TiNbO4(OH) (Pnma) was studied in r2SCAN, where its volume equals 13 Å³ per atom. spinel Ga<sub>2</sub>O<sub>4</sub>Zn was studied in HSE06, where its calculated least direct gap equals 4.61 eV. Within r²SCAN, for the best-conducting or the mean polarisation, half-Heusler NbCoSb (F-43m) (remark: above a zero of ε1 at 0.75 eV that is too damped to count) is found to have an energy of the lowest plasmon for the best-conducting or the mean polarisation of 18.81 eV. Within r2SCAN, cubic MnPRu<sub>2</sub> (Fm-3m, cubic) is found to have an energy of formation of -0.3 eV per atom. trigonal As<sub>2</sub>O<sub>7</sub>Tl<sub>4</sub> (P-3m1, trigonal) was studied in r2SCAN, where its volume equals 18 Å³ per atom. Within r²SCAN+rVV10, tetragonal B<sub>2</sub>CaS<sub>4</sub> (I-4, tetragonal) is found to have a volume of 18 Å³ per atom. Within r2SCAN, monoclinic Ag<sub>44</sub>O<sub>15</sub> (P2/m, monoclinic) is found to have a net moment of 0.0 μB per atom. tetragonal La<sub>2</sub>O<sub>2</sub>Te (I4/mmm, tetragonal) was studied in r2SCAN, where its density equals 6.47 g/cm³, its energy above competing phases equals -220 meV/atom and its cohesive energy equals 6.46 eV/atom. Within r²SCAN, for one domain at 0 K, rhombohedral Li<sub>3</sub>Na<sub>5</sub>Nb<sub>8</sub>O<sub>24</sub> (R3, rhombohedral) is found to have a size of the longitudinal piezoelectric coefficient d along c of 13.0 pC/N. Within PBEsol, AuTl2As (P63/mmc) is found to have a volume of 27 Å³ per atom. Within r2SCAN, trigonal CuS<sub>2</sub>Sc (P3m1, trigonal) is found to have a density-of-states mass of the holes of 1.33 mₑ and a holes' distance to the next band at their edge of 0.00 eV. Within HSE06, orthorhombic K<sub>2</sub>S<sub>5</sub> (P2<sub>1</sub>2<sub>1</sub>2<sub>1</sub>, orthorhombic) is found to have a calculated least direct gap of 2.74 eV. rhombohedral AsI<sub>3</sub> (R-3, rhombohedral) was studied in HSE06+D3, where its volume equals 36 Å³ per atom. When AsI3 (R-3) is measured, the volume is 40.19 Å³/atom (diffraction). rhombohedral InLu<sub>3</sub>O<sub>6</sub> (R-3, rhombohedral) was studied in r2SCAN, where its density equals 8.89 g/cm³, its energy above competing phases equals 18 meV/atom and its cohesive energy equals 6.58 eV/atom. Within HSE06 with spin-orbit coupling where it matters, tetragonal AsOYZn (P4/nmm, tetragonal) (carriers: electrons) is found to have a mean electron mass of 0.45 electron masses. Within r²SCAN+rVV10, orthorhombic HI<sub>2</sub>Sc (Immm, orthorhombic) is found to have a volume of 29 Å³ per atom. Within r2SCAN, hexagonal MoNiP<sub>2</sub> (P6<sub>3</sub>/mmc, hexagonal) is found to have a spin polarisation of the current, negative for the minority spin of 0.0 %. Within r2SCAN, trigonal AuNiSb<sub>2</sub> (P-3m1, trigonal) is found to have an energy of formation of -0.1 eV per atom. rhombohedral AlO<sub>3</sub>Sb (R-3, rhombohedral) was studied in r²SCAN+rVV10, where its energy of formation equals -2.4 eV per atom. Within r²SCAN+rVV10, tetragonal BrH<sub>2</sub>ISr<sub>2</sub> (P4/nmm, tetragonal) is found to have a volume of 24 Å³ per atom. Within r2SCAN, cubic Cu<sub>4</sub>MgSc (F-43m, cubic) is found to have an energy of formation of -0.2 eV per atom. Within PBEsol, tetragonal Cu<sub>3</sub>InSe<sub>4</sub> (P-4m2, tetragonal) is found to have a net moment of 0.0 μB per atom. rhombohedral In<sub>2</sub>O<sub>6</sub>Zn<sub>3</sub> (R3m, rhombohedral) was studied in PBE, where its density equals 5.95 g/cm³, its energy above competing phases equals 72 meV/atom and its cohesive energy equals 3.84 eV/atom. Within r2SCAN, KNbO3 (P63/mmc) is found to have a density of 4.37 g/cm³, an energy above competing phases of 59 meV/atom and a cohesive energy of 5.88 eV/atom. As measured, KNbO3 (Amm2) has a density of 4630 kg/m³ (single crystal). Within r2SCAN, alpha-Na3PO4 (P-421c) is found to have an electronic permittivity of 2.28, a lowest optical vibration of 38 cm⁻¹, a highest vibration at Γ, with the longitudinal shift of 1111 cm⁻¹ and a polar coupling factor 1/ε∞ − 1/ε0 of 0.292. Ti2Al7C (R-3m) was studied in r²SCAN, from the optical spectrum, where its plasma energy of the free electrons equals 6.37 eV. BSZr<sub>2</sub> MAX phase was studied in r2SCAN, where its energy of formation equals -1.4 eV per atom. Within HSE06, on the structure from r²SCAN, tetragonal F<sub>4</sub>In<sub>2</sub>Mg (I4/mmm, tetragonal) is found to have an electronic permittivity in HSE06 of 3.85. Within r²SCAN+rVV10, tetragonal Br<sub>5</sub>Cs<sub>3</sub>Hg (I4/mcm, tetragonal) (remark: without LO-TO splitting) is found to have a top optical phonon of 172 cm⁻¹. Within r2SCAN, trigonal C<sub>5</sub>Tc<sub>2</sub>Ti<sub>4</sub> (P-3m1, trigonal) is found to have an energy above competing phases of -5 meV/atom and a states at Fermi level of 0.27 per eV per atom. cubic Bi<sub>4</sub>La<sub>3</sub>Pt<sub>3</sub> (I-43d, cubic) was studied in r²SCAN+rVV10, where its energy of formation equals -1.0 eV per atom. Tl2SeO3 (Cm) was studied in r²SCAN+rVV10, where its volume equals 20 Å³ per atom.